First-principles data

We ran DFT-PBE on LuTaO4 (lutetium tantalate) (Cmmm, No. 65) and found that its Debye temperature from elastic constants is 445.5 K.
When SrSi2 (P-3m1) is calculated with DFT-PBE, the Debye temperature from elastic constants is 364.0 K. When SrSi2 (P4332) is measured, the Debye temperature is 380 K (polycrystal, from elastic constants, quoted from Hashimoto et al.).